Task: estimate the r2SCAN result for orthorhombic AuInSn (Pmn2_1, No. 31).
Answer: density of states within about 0.4 eV of the Fermi level 0.395 states/eV per atom, Drude plasma energy (mean over directions) 6.051 eV and resistivity times mean free path, ρλ (mean over directions) 12.92 10⁻¹⁶ Ω m²

Task: estimate the r2SCAN+rVV10 result for CaInAlCl4F2 (C2).
Answer: electron effective mass 1.31 m_e

Task: estimate the HLE17 result for trigonal CsTiO6I (P312, No. 149) (-2% (0001) biaxial strain).
Answer: calculated smallest direct gap 2.513 eV

Task: estimate the HSE06 result for In2STe2 (Imm2).
Answer: formation energy -0.48 eV/atom

Task: estimate the PBEsol result for L10 TaIr.
Answer: volume 15.6 Å³/atom
When TaIr (Pmma) is measured, the volume is 15.47 Å³/atom (diffraction).

Task: estimate the mTASK result for LaYCo (Immm).
Answer: density of states within about 0.2 eV of the Fermi level 0.683 states/eV per atom

Q: What does LDA give for orthorhombic Al3P2As (Imm2, No. 44)?
A: The hole mass (harmonic mean over directions) is 0.342 m_e, the shear modulus (Hill average) is 44.91 GPa, the Young's modulus (Hill average) is 114.5 GPa, the Poisson's ratio (Hill average) is 0.275 and the Vickers hardness (empirical estimate) is 6.781 GPa.

Task: estimate the r2SCAN result for tetragonal ordered AgBr0.2I0.8 (I4/mmm, No. 139) (-1% (110) biaxial strain).
Answer: energy relative to the unstrained cell 1.078 meV/atom and mean in-plane stress, positive in tension -0.638 GPa

Task: estimate the PBEsol result for SrCa2Au3 (P4/mmm) (remark: without LO-TO splitting).
Answer: highest zone-center phonon 200 cm-1

Task: estimate the r2SCAN result for orthorhombic MnOs2Al3 (Cmmm, No. 65).
Answer: calculated band gap 0.00 eV

Task: estimate the PBEsol result for Ba3ZrSnPbO9 (P3m1).
Answer: shear modulus (Hill average) 84.68 GPa, Young's modulus (Hill average) 212.5 GPa, highest zone-centre vibration of the computed cell 758.4 cm⁻¹, Poisson's ratio (Hill average) 0.255, longitudinal speed of sound in a polycrystal 5.929 km/s and transverse speed of sound in a polycrystal 3.400 km/s

Q: What does PET-OMAD-S (machine-learned potential) give for trigonal Ba2SnS3 (P-3m1, No. 164)?
A: The volume is 29.3 Å³/atom.

Task: estimate the LDA result for cubic magnesium orthosilicate (Fd-3m, No. 227).
Answer: calculated band gap 5.10 eV
When Mg2SiO4 (forsterite, Pnma) is measured, the band gap is 8.7 eV (300 K, normal-incidence specular reflectance).

Q: What does EAM (force field) give for trigonal Ag3CuAl2 (P3m1, No. 156)?
A: The bulk modulus is 102 GPa.

Task: estimate the EV93 result for InB4PSb2As2 (P1) (remark: doubtful).
Answer: electron effective mass 0.36 m_e

Task: estimate the PBEsol+DMFT result for FePb (Cmmm).
Answer: largest lasting moment of a d shell in the paramagnet 2.105 μB and largest instantaneous moment of a d shell 2.483 μB

Task: estimate the PBEsol result for hexagonal Ti4GaPb (P-6m2, No. 187).
Answer: lowest optical phonon at the zone centre (negative if imaginary) 51.85 cm⁻¹

Q: What does PET-MAD-S 1.6+D3(BJ) (machine-learned potential) give for monoclinic ordered Ba0.5Sr0.25Ca0.25S (P2/m, No. 10)?
A: The lowest optical phonon at the zone centre (negative if imaginary) is 73.48 cm⁻¹, the mean lattice thermal conductivity at 300 K is 4.717 W/(m K) and the mean lattice thermal conductivity at 300 K with a single isotope of each element is 4.744 W/(m K).

Task: estimate the PBEsol result for CuInTe2 (I-42d) (+1.8% shear strain between [110] and [001]) (remark: doubtful: the gap is so narrow that the bands may be crossed or inverted).
Answer: calculated smallest direct gap 0.044 eV
Experimentally, unstrained CuInTe2 (chalcopyrite, I-42d) has a band gap of 0.96 eV (300 K).

Task: estimate the PBEsol+D3(BJ) result for tetragonal CaLiAs (I4/mmm, No. 139) (remark: doubtful: it includes the strain energy of another functional's geometry).
Answer: formation energy -0.94 eV/atom

Task: estimate the r2SCAN+SOC result for orthorhombic CaLaIrGa (Amm2, No. 38).
Answer: formation energy -0.65 eV/atom

Q: What does evGW0@r2SCAN give for rhombohedral Na2CdSnBr6 (R3, No. 146)?
A: The calculated band gap is 3.90 eV.

Q: What does LAK give for GeSn4C (Cm)?
A: The density of states within about 0.2 eV of the Fermi level is 0.113 states/eV per atom.

Task: estimate the mTASK result for rhombohedral Ca3Al2Te6 (R3, No. 146).
Answer: hole mass (harmonic mean over directions) 1.580 m_e

Q: What does PBEsol give for orthorhombic ordered Mg0.5Hg0.5Te0.25Se0.75 (Fmm2, No. 42)?
A: The longitudinal speed of sound in a polycrystal is 3.322 km/s, the transverse speed of sound in a polycrystal is 1.539 km/s and the elastic Debye temperature is 168.0 K.

Task: estimate the SevenNet-l3i5+D3(BJ) (machine-learned potential) result for rhombohedral YFClI (R3m, No. 160).
Answer: lowest optical phonon at the zone centre (negative if imaginary) 74.82 cm⁻¹

Q: What does PBEsol give for trigonal LaHfSbO6 (P312, No. 149)?
A: The lowest optical phonon at the zone centre (negative if imaginary) is 92.15 cm⁻¹, the mean electronic relative permittivity is 4.186, the long-wavelength refractive index (mean over directions) is 2.046 and the birefringence (extraordinary less ordinary index) is -0.143.

Q: What does HSE06 give for PrAuGe (P63mc)?
A: The calculated band gap is 0.00 eV.

Task: estimate the HSE06 result for orthorhombic Fe6Al3VSi2 (Cmmm, No. 65) (uniaxially strained by +1.6% along [001]).
Answer: density of states within about 0.4 eV of the Fermi level 0.297 states/eV per atom, energy relative to the unstrained cell 3.366 meV/atom and uniaxial stress, positive in tension 6.128 GPa

Task: estimate the r2SCAN result for monoclinic Hf2ZrIr6Pt3 (C2/m, No. 12) (-0.75% (001) biaxial strain) (remark: without LO-TO splitting).
Answer: highest zone-center phonon 219 cm-1

Q: What does r2SCAN give for monoclinic BeZn4Se2Te3 (Cm, No. 8)?
A: The lowest optical phonon at the zone centre (negative if imaginary) is 49.24 cm⁻¹, the mean electronic relative permittivity is 7.174 and the long-wavelength refractive index (mean over directions) is 2.678.

Task: estimate the GW (G0W0@HSE06) result for rhombohedral HfSeH2 (R3m, No. 160) (-2.25% (0001) biaxial strain).
Answer: calculated smallest direct gap 1.637 eV